Computed values

monoclinic Cu$_7$Au$_3$ (space group C2/m), -1.2% axial strain in the [100] direction / HSE06 hybrid DFT / calculated band gap 0.00 eV
MnAlB (space group Cmmm) / r2SCAN meta-GGA / formation energy -0.27 eV/atom
rhombohedral LuAlO$_3$ (space group R-3c) / DFT (PBEsol) / formation energy -3.14 eV/atom
tetragonal VPtGeSi (space group P4mm), at the lattice parameters of PtNiGeSi / TM / density of states within about 0.2 eV of the Fermi level 0.668 states/eV per atom / mean Fermi velocity 2.944 10⁵ m/s
rock-salt InAs (space group Fm-3m), at 2 GPa / DFT (PBEsol) / volume 22.0 Å³/atom [experiment: InAs (F-43m) at ambient pressure: volume = 27.79 Å³/atom (diffraction)]
tetragonal BiAu$_3$ (space group I4/mmm) / HSE06 hybrid DFT / calculated band gap 0.00 eV
rhombohedral NbKO$_3$ / mBEEF / formation energy -2.80 eV/atom [experiment: NbKO3 (orthorhombic perovskite, Amm2): formation enthalpy = -1336 kJ/mol (powder, 298 K, oxide melt solution calorimetry with thermochemical cycle)]
Cd5Hg3S8 (space group P3m1), +1.6% biaxial strain in the (11-20) plane / r2SCAN meta-GGA / hole mass (harmonic mean over directions) 0.300 m_e / energy relative to the unstrained cell 2.971 meV/atom / mean in-plane stress, positive in tension 1.262 GPa
triclinic Sr$_{10}$N$_4$SeS$_3$ (space group P1), (010)-plane biaxial strain: -3%, cell clamped out of plane / HSE03 / electron effective mass 0.32 m_e
Cs5LiSbAs (space group R3m) / r2SCAN meta-GGA / volume 44.0 Å³/atom
monoclinic Zn$_2$Si$_2$P$_3$Sb (space group C2) / PET-OMat-S (machine-learned potential) / formation energy -0.19 eV/atom
quaternary Heusler MnFeCoGa (space group F-43m), -0.75% biaxial strain in the (001) plane / DFT (PBEsol) / volume 11.1 Å³/atom
MnFe11Pt2Pd2 (space group Amm2) / DFT (PBEsol) / magnetic moment 2.10 μB/atom
orthorhombic Cu$_2$AgCd$_3$Mg$_2$ (space group C222) / vdW-DF-C09 / density of states within about 0.2 eV of the Fermi level 0.228 states/eV per atom
ZrTaSn2S8 (space group P2/m), +2.4% biaxial strain in the (100) plane, other dimensions held / optB88-vdW / density of states within about 0.4 eV of the Fermi level 0.229 states/eV per atom
Mg2Al2Se5 (space group P-3m1) / SCAN+rVV10 / calculated smallest direct gap 1.807 eV